Crystal, Space group, Case, lab value, Method, Result
Nd2Co12As3P4, P-6, -, -, GGA-PBE, cell length a 9.187 Å; lattice parameter c 3.744 Å
Ca4ZrCr3O12, Cmmm, -, -, PBE+U, cell length a 7.753 Å; lattice constant b 15.43 Å; lattice parameter c 3.996 Å
Ba2SrO3, P-3m1, at 2 GPa, -, GGA-PBE, cell length a 3.837 Å; lattice parameter c 9.436 Å; density 5.663 g/cm3; ⟨d_NN⟩ 2.699 Å; minimum first-shell distance around O 2.642 Å; largest O–ligand distance in the first coordination shell 2.756 Å
ScTaGe4, F222, +1.6% uniaxial strain along [100], -, GGA-PBE, cell length a 5.243 Å; lattice constant b 8.817 Å; lattice parameter c 9.012 Å; density 8.233 g/cm3; ⟨d_NN⟩ 2.702 Å; minimum first-shell distance around Sc 2.709 Å
ordered GaP0.2As0.4Sb0.4, R3m, -, -, GGA-PBEsol, cell length a 4.104 Å; lattice parameter c 50.31 Å; density 5.249 g/cm3; ⟨d_NN⟩ 2.464 Å
MoSiC2, P6_3mc, (0001) in-plane biaxial strain of -2%, -, GGA-PBE, cell length a 3.051 Å; lattice parameter c 11.30 Å; density 5.394 g/cm3; ⟨d_NN⟩ 1.919 Å; minimum first-shell distance around Si 1.854 Å; largest Si–ligand distance in the first coordination shell 1.952 Å
ordered InP0.5As0.5, P3m1, (0001) in-plane biaxial strain of +3%, -, r²SCAN, cell length a 4.375 Å; lattice parameter c 20.46 Å; density 4.929 g/cm3; ⟨d_NN⟩ 2.604 Å; minimum first-shell distance around In 2.564 Å; largest In–ligand distance in the first coordination shell 2.666 Å
PtNi3Si4, R3, -, -, r²SCAN, cell length a 6.497 Å; lattice parameter c 7.900 Å; density 8.341 g/cm3; ⟨d_NN⟩ 2.358 Å
CdZn5O6, Cm, -1.5% biaxial strain in the (010) plane, -, GGA-PBE, cell length a 12.07 Å; lattice constant b 3.382 Å; lattice parameter c 7.803 Å; density 5.770 g/cm3; ⟨d_NN⟩ 2.002 Å; minimum first-shell distance around O 1.963 Å
ordered Mg0.5Cd0.5Se, R3m, at 4.5 GPa, -, GGA-PBEsol, cell length a 4.155 Å; lattice parameter c 20.18 Å; density 4.864 g/cm3; ⟨d_NN⟩ 2.521 Å; average Cd-site bond length (4 nearest neighbors) 2.568 Å
CoNi2Cu2, R3m, -, -, GGA-PBE, cell length a 2.508 Å; lattice parameter c 31.07 Å; density 8.931 g/cm3; ⟨d_NN⟩ 2.486 Å; minimum first-shell distance around Ni 2.457 Å; largest Ni–ligand distance in the first coordination shell 2.534 Å
MnFe2Co2Ni7, Amm2, -, -, GGA-PBEsol, cell length a 3.539 Å; lattice constant b 4.903 Å; lattice parameter c 14.72 Å; density 9.041 g/cm3; ⟨d_NN⟩ 2.436 Å; minimum first-shell distance around Fe 2.422 Å
HfNb7C2N6, Pmm2, at 10 GPa, -, GGA-PBE, cell length a 4.381 Å; lattice constant b 4.386 Å; lattice parameter c 8.910 Å; density 9.088 g/cm3; ⟨d_NN⟩ 2.191 Å; minimum first-shell distance around Hf 2.192 Å
TiMoN2, R-3m, -, -, GGA-PBE, cell length a 3.006 Å; lattice parameter c 15.07 Å; density 7.258 g/cm3; ⟨d_NN⟩ 2.122 Å
rhombohedral SbI3, R-3, -, "a = 7.48 Å (BiI3 type), density 4.85 g/cm³", PBE+D3(BJ), cell length a 7.393 Å; lattice parameter c 20.48 Å; density 5.163 g/cm3; ⟨d_NN⟩ 3.018 Å; minimum first-shell distance around I 3.018 Å; largest I–ligand distance in the first coordination shell 3.051 Å
ordered Mg0.5Zn0.5F2, I4_1/amd, at 7.5 GPa, -, GGA-PBE, cell length a 4.939 Å; lattice parameter c 9.875 Å; density 4.569 g/cm3; ⟨d_NN⟩ 2.130 Å; minimum first-shell distance around F 2.126 Å; largest F–ligand distance in the first coordination shell 2.511 Å
In2AlAsSb2, Imm2, +2.4% biaxial strain in the (100) plane, -, r²SCAN, cell length a 4.354 Å; lattice constant b 13.66 Å; lattice parameter c 6.405 Å; density 5.014 g/cm3; ⟨d_NN⟩ 2.657 Å; minimum first-shell distance around Al 2.558 Å
Zn2HfSnO6, R3, -1.5% uniaxial strain along [0001], -, GGA-PBE, cell length a 5.358 Å; lattice parameter c 14.16 Å; density 7.416 g/cm3; ⟨d_NN⟩ 2.017 Å; minimum first-shell distance around Zn 1.996 Å; largest Zn–ligand distance in the first coordination shell 2.016 Å
rocksalt LaS, Fm-3m, -, "a = 5.86 Å (NaCl type), density 5.61 g/cm³ (cubic, 298 K)", GGA-PBE, cell length a 5.887 Å; density 5.565 g/cm3; ⟨d_NN⟩ 2.944 Å
β-Si3N4, -, (0001) in-plane biaxial strain of -0.8%, "unstrained Si3N4 (β, P63/m): a = 7.603, c = 2.909 Å, density 3200 kg/m³", GGA-PBEsol, cell length a 7.564 Å; lattice parameter c 2.921 Å; density 3.219 g/cm3; ⟨d_NN⟩ 1.727 Å; minimum first-shell distance around N 1.723 Å; largest N–ligand distance in the first coordination shell 1.736 Å
SnSSe, C2/m, -, -, PBE+D3(BJ), cell length a 13.47 Å; lattice constant b 3.759 Å; lattice parameter c 6.492 Å; density 5.285 g/cm3; ⟨d_NN⟩ 2.628 Å; lattice angle β of the conventional cell 118.6 degrees
ordered ScIn0.5Ga0.5O3, Cm, -, -, GGA-PBE, cell length a 11.46 Å; lattice constant b 3.217 Å; lattice parameter c 7.084 Å; density 4.905 g/cm3; ⟨d_NN⟩ 1.996 Å; lattice angle β of the conventional cell 106.2 degrees
WTiSi2, Pm, -0.8% uniaxial strain along [100], -, GGA-PBEsol, cell length a 4.773 Å; lattice constant b 4.002 Å; lattice parameter c 11.89 Å; density 8.416 g/cm3; ⟨d_NN⟩ 2.493 Å; minimum first-shell distance around Si 2.466 Å
MgCo2, P63/mmc, no spin, "MgCo2 (P63/mmc): a = 4.855, c = 7.941 Å (powder X-ray diffraction)", LDA, cell length a 4.632 Å; lattice parameter c 7.603 Å; density 6.684 g/cm3; ⟨d_NN⟩ 2.423 Å